DFT results

formula & symmetry & system & theory & result & expt. \\
\hline
half-Heusler NbCoSb & - & - & PBE & cell length a 5.973 angstrom; density 8.527 g cm⁻³; mean nearest-neighbor separation 2.586 angstrom & a = 5.896 Å (half-Heusler, polycrystal, hot pressed at 1100 C, trace Nb3Sb, X-ray diffraction), density 8.844 g/cm³ (half-Heusler, polycrystal, from lattice constant, hot pressed at 900 C, X-ray density) \\
Ti8C5 & R-3m & - & PBE & cell length a 6.134 angstrom; length of lattice vector c 14.88 angstrom; density 4.553 g cm⁻³; mean nearest-neighbor separation 2.116 angstrom; minimum first-shell distance around Ti 2.105 angstrom; first-shell Ti bond distance (max.) 2.166 angstrom & a = 6.115, c = 14.9 Å (trigonal ordered) \\
ordered Sn$_{0.25}$Si$_{0.75}$O$_{2}$ & C2/m, no. 12 & - & PBE & cell length a 8.670 angstrom; unit-cell parameter b 5.706 angstrom; length of lattice vector c 4.401 angstrom; density 5.051 g cm⁻³; mean nearest-neighbor separation 1.817 angstrom; cell angle beta (conventional cell) 91.73 degrees & - \\
GeSiS2Se2 & C2 & +1% uniaxial strain along [001] & LDA & cell length a 7.847 angstrom; unit-cell parameter b 9.065 angstrom; length of lattice vector c 5.486 angstrom; density 3.824 g cm⁻³; mean nearest-neighbor separation 2.197 angstrom; minimum first-shell distance around Ge 2.241 angstrom & - \\
MgCr2S4 & Fd-3m & at 5 GPa & PBE & cell length a 10.01 angstrom; density 3.393 g cm⁻³; mean nearest-neighbor separation 2.385 angstrom; mean distance between the magnesium site and the 4 closest atoms 2.386 angstrom & MgCr2S4 (Fd-3m) at ambient pressure: a = 10.143 Å (powder) \\
PtSe$_{2}$ & - & 2D form & PBEsol & cell length a 3.699 angstrom; mean nearest-neighbor separation 2.500 angstrom; geometric thickness (center to center of the outermost atoms) 2.599 angstrom & - \\
rhombohedral GeSe & - & - & PBEsol & cell length a 3.916 angstrom; length of lattice vector c 9.816 angstrom; density 5.792 g cm⁻³; mean nearest-neighbor separation 2.670 angstrom; minimum first-shell distance around Ge 2.670 angstrom; first-shell Ge bond distance (max.) 2.923 angstrom & c = 10.01 Å (powder XRD); GeSe (Pnma): density 5.6 g/cm³ \\
RbCrSe$_{2}$O$_{6}$ & P6$_{3}$mc, no. 186 & - & PBE+U & cell length a 5.526 angstrom; length of lattice vector c 12.81 angstrom & - \\
ordered CuAl$_{0.5}$Ga$_{0.5}$O$_{2}$ & Imm2, no. 44 & (001)-plane biaxial strain: -0.5% & r²SCAN & cell length a 2.892 angstrom; unit-cell parameter b 22.66 angstrom; length of lattice vector c 5.066 angstrom; density 5.759 g cm⁻³; mean nearest-neighbor separation 1.873 angstrom; minimum first-shell distance around Cu 1.849 angstrom & - \\
Na$_{3}$CoNiO$_{4}$ & Cmcm, no. 63 & - & PBE+U & cell length a 5.713 angstrom; unit-cell parameter b 7.973 angstrom; length of lattice vector c 10.52 angstrom & - \\
ordered In$_{0.5}$Ga$_{0.5}$Se & R3m, no. 160 & - & r2SCAN+D3(BJ) & cell length a 3.880 angstrom; length of lattice vector c 24.75 angstrom; density 5.287 g cm⁻³; mean nearest-neighbor separation 2.554 angstrom; minimum first-shell distance around Se 2.496 angstrom; first-shell Se bond distance (max.) 2.612 angstrom & - \\
LaYB6C6 & R3m & +1% biaxial strain in the (0001) plane & PBEsol & cell length a 6.194 angstrom; length of lattice vector c 12.34 angstrom; density 4.431 g cm⁻³; mean nearest-neighbor separation 1.669 angstrom; minimum first-shell distance around C 1.516 angstrom; first-shell C bond distance (max.) 1.608 angstrom & - \\
diamond cubic Si & - & - & PBE & cell length a 5.469 angstrom; density 2.280 g cm⁻³; mean nearest-neighbor separation 2.368 angstrom; minimum nearest-neighbour distance for Si 2.368 angstrom & a = 5.429 Å (diamond, 298 K), density 2.33 g/cm³ (bulk) \\
NiGa$_{2}$S$_{4}$ & C2/m, no. 12 & +0.5% axial strain in the [010] direction & rev-vdW-DF2 & cell length a 6.263 angstrom; unit-cell parameter b 3.631 angstrom; length of lattice vector c 12.00 angstrom; density 3.971 g cm⁻³; mean nearest-neighbor separation 2.285 angstrom; minimum first-shell distance around S 2.235 angstrom & - \\
ordered In$_{0.5}$Ga$_{0.5}$P & P3m1, no. 156 & +1% axial strain in the [0001] direction & PBEsol & cell length a 3.975 angstrom; length of lattice vector c 6.655 angstrom; density 4.494 g cm⁻³; mean nearest-neighbor separation 2.412 angstrom; minimum first-shell distance around In 2.495 angstrom; first-shell In bond distance (max.) 2.556 angstrom & - \\
Ta2WCo9 & R3m & +0.75% uniaxial strain along [11-20] & PBEsol & cell length a 5.069 angstrom; length of lattice vector c 18.39 angstrom; density 13.03 g cm⁻³; mean nearest-neighbor separation 2.451 angstrom; minimum first-shell distance around W 2.501 angstrom; first-shell W bond distance (max.) 2.556 angstrom & - \\